First-principles data

formula & symmetry & case & method & volume [Å³/atom] & expt. \\
\hline
Ga2TeSe & R3m & +0.75% uniaxial strain along [1-100] & PBE+D3(BJ) & 27.3 & - \\
WSeTe & P-6m2 & - & optB88-vdW & 24.2 & - \\
tetragonal PbTiO$_{3}$ & - & - & GGA-PBE & 14.1 & volume = 12.66 Å³/atom (90 K, diffraction) \\
B2AsSb & P-4m2 & +2% biaxial strain in the (001) plane & GGA-PBE & 16.5 & - \\
MgS & P6$_{3}$mc & uniaxially strained by -0.5% along [1-100] & MACE-MPA-0 (machine-learned potential) & 23.2 & unstrained MgS (Fm-3m): volume = 17.61 Å³/atom (diffraction) \\
InGa2Al3N6 & P3m1 & - & PET-OMAD-S (machine-learned potential) & 11.6 & - \\
skutterudite IrSb$_{3}$ & - & uniaxially strained by -1.6% along [111] & MACE-MPA-0+D3(BJ) (machine-learned potential) & 24.9 & unstrained IrSb3 (Im-3): volume = 24.76 Å³/atom (diffraction) \\
MoNiSi$_{2}$ & P2$_{1}$ & - & GGA-PBEsol & 12.8 & - \\
In$_{2}$PI & R3m & - & PBE+D3(BJ) & 33.8 & - \\
ordered Hf$_{0.5}$Ti$_{0.5}$O$_{2}$ & P-4m2 & - & GGA-PBEsol & 10.2 & - \\
Zr$_{3}$N$_{4}$ & I-43d & - & GGA-PBE & 16.1 & - \\
Li$_{2}$ZrTeO$_{6}$ & R3 & - & PET-OMat-S+D3(BJ) (machine-learned potential) & 10.8 & volume = 10.70 Å³/atom (diffraction) \\